Task: estimate the r2SCANh result for Cs2NbOCl4F in I4mm, No. 107.
Answer: formation energy from the elements -2.3 eV atom⁻¹

Q: What does r²SCAN give for AcPtGe in P-6m2?
A: The formation energy from the elements is -1.1 eV atom⁻¹.

Task: estimate the r²SCAN result for Mg4Pt2As in P4/mmm (no spin).
Answer: formation energy from the elements -0.7 eV atom⁻¹

Q: What does r2SCAN+rVV10 give for Tl2Mn3Se4 in Cm?
A: The formation energy from the elements is -0.8 eV atom⁻¹.

Q: What does r2SCAN+U give for BeAlVO4 in Cmcm?
A: The formation energy from the elements is -2.9 eV atom⁻¹.

Task: estimate the r2SCAN+rVV10 result for MnNb2TeS3 in Cc, No. 9.
Answer: formation energy from the elements -1.1 eV atom⁻¹

Experimentally, Pb(OH)2 (phase not stated) has a formation enthalpy of -1.069 eV/atom (298 K, precipitated).
Q: What does r2SCAN+rVV10 give for Pb(OH)2 in P21, No. 4?
A: The formation energy from the elements is -1.1 eV atom⁻¹.

Task: estimate the r2SCAN+U+rVV10 result for NaMnRuBr6 in P312, No. 149.
Answer: formation energy from the elements -1.0 eV atom⁻¹

Q: What does r²SCAN give for Na2Sr(O2)2 in I-42d, No. 122?
A: The formation energy from the elements is -1.5 eV atom⁻¹.

Task: estimate the r2SCAN+U+rVV10 result for BaMn2O4 in P21/c.
Answer: formation energy from the elements -2.4 eV atom⁻¹

Task: estimate the r2SCAN+rVV10 result for Ta4C2PO2 in P63/mmc, No. 194.
Answer: formation energy from the elements -1.4 eV atom⁻¹

Q: What does r2SCANh give for NaAgMnTe2 in Fdd2, No. 43?
A: The formation energy from the elements is -0.7 eV atom⁻¹.

Q: What does HSEsol give for Cs2SbICl5 in P4/mmm?
A: The formation energy from the elements is -1.4 eV atom⁻¹.

Q: What does r²SCAN give for BeHPO4·H2O in Cc?
A: The formation energy from the elements is -1.9 eV atom⁻¹.

Q: What does r2SCAN+rVV10 give for MnTl2SnPo4 in I-42m, No. 121?
A: The formation energy from the elements is -0.2 eV atom⁻¹.

When LaOF (R-3m) is measured, the formation enthalpy is -1211 kJ/mol (powder, 298 K, oxide melt drop solution calorimetry).
Q: What does r2SCAN0 give for tetragonal LaOF in P4/nmm, No. 129?
A: The formation energy from the elements is -4.3 eV atom⁻¹.

Q: What does r2SCAN+U give for Ni7O8 in P4/mmm, No. 123?
A: The formation energy from the elements is -1.1 eV atom⁻¹.

Q: What does GGA-PBE give for PbTa2O6 in P-31m, No. 162?
A: The formation energy from the elements is -2.5 eV atom⁻¹.

When CrI2 (Cmcm) is measured, the formation enthalpy is -156.9 kJ/mol (298.15 K).
Q: What does r2SCAN+rVV10 give for CrI2 in Pbcn, No. 60?
A: The formation energy from the elements is -0.5 eV atom⁻¹.

Q: What does r2SCAN+rVV10 give for Hg3CdTe4 in Amm2, No. 38?
A: The formation energy from the elements is -0.2 eV atom⁻¹.

Q: What does r2SCAN+rVV10 give for tetragonal Na3PS4 in P-421c, No. 114?
A: The formation energy from the elements is -1.1 eV atom⁻¹.

Q: What does r2SCAN+rVV10 give for BaAgAl2Ge in P4/nmm, No. 129?
A: The formation energy from the elements is -0.3 eV atom⁻¹.

Q: What does r²SCAN give for Y2MgHfS6 in P21/c, No. 14?
A: The formation energy from the elements is -2.1 eV atom⁻¹.

Task: estimate the r²SCAN result for NaOH·3H2O in Pc, No. 7.
Answer: formation energy from the elements -1.1 eV atom⁻¹